Simulation summary

Experimentally, SnS (Pnma) has a band gap of 1.15 eV (orthorhombic layered, 80 K, optical absorption). When α-SnS (space group Pnma) (on the r2SCAN+rVV10 structure) is calculated with G0W0@r2SCAN, the calculated band gap is 1.38 eV.
We ran PBE+D3 on tremolite (Ca₂Mg₅Si₈O₂₄H₂) and found that its calculated band gap is 5.02 eV.
In the lab, DyVO4 (I41/amd) shows a band gap of 3.72 eV (powder, diffuse reflectance). When dysprosium vanadate (space group I4₁/amd, No. 141) (geometry optimized with r2SCAN) is calculated with r2SCANh (remark: 4f levels left out), the calculated band gap is 4.20 eV.
In experiments on Ti2Sm2O5S2 (I4/mmm), the band gap is 2.13 eV. When Ti₂Sm₂O₅S₂ (space group I4/mmm, No. 139) is calculated with r2SCAN0 (remark: 4f levels left out), the calculated band gap is 2.96 eV.
Experiment gives SbI3 (R-3) a band gap of 2.3 eV. We ran HLE17 on rhombohedral SbI3 (space group R-3) (on the r2SCAN+rVV10 structure) and found that its calculated band gap is 2.38 eV.
Experiment gives Mg2Si (Fm-3m) a band gap of 0.77 eV (extrapolated to 0 K). When magnesium silicide (space group Fm3̄m, No. 225) (geometry optimized with r2SCAN) is calculated with LC-ωPBE, the calculated band gap is 4.17 eV.
Experimentally, Pb2CsBr5 (I4/mcm) has an optical gap of 3.4 eV (tetragonal layered, single crystal, UV-vis absorption). We ran B3LYP on tetragonal Pb₂CsBr₅ (r2SCAN+rVV10 optimized structure) and found that its calculated band gap is 4.25 eV.
In the lab, GaSb (F-43m) shows a band gap of 0.7 eV (zincblende, 300 K). We ran LC-ωPBE on gallium antimonide (r2SCAN+rVV10 optimized structure) and found that its calculated band gap is 4.96 eV.